DFT results

compound & symmetry & functional & atomic volume [A^3/atom] & measured \\
\hline
C$_4$H$_6$CuN$_6$Na$_2$O$_4$ & P2/c & r2SCAN+rVV10 & 10.6 & volume 11.10 Å³/atom (150 K, diffraction) \\
ordered Zr$_{1.5}$Ti$_{0.5}$Sn & Ibam & DFT (r2SCAN) & 22.1 & - \\
Fe2GeO5 & Cmcm & r2SCAN+U & 11.1 & - \\
MgAg$_5$Zn$_2$ & I4/mmm & DFT (r2SCAN) & 16.6 & - \\
RbLaTiS$_4$ & P2$_1$/m & r2SCAN+rVV10 & 27.9 & - \\
Y$_2$UPuO$_8$ & Pmmm & r2SCAN+U & 12.7 & - \\
CaNi4In6 & I-42m & DFT (r2SCAN) & 19.2 & - \\
Pa2ZrSe6 & C2/m & r2SCAN+rVV10 & 29.8 & - \\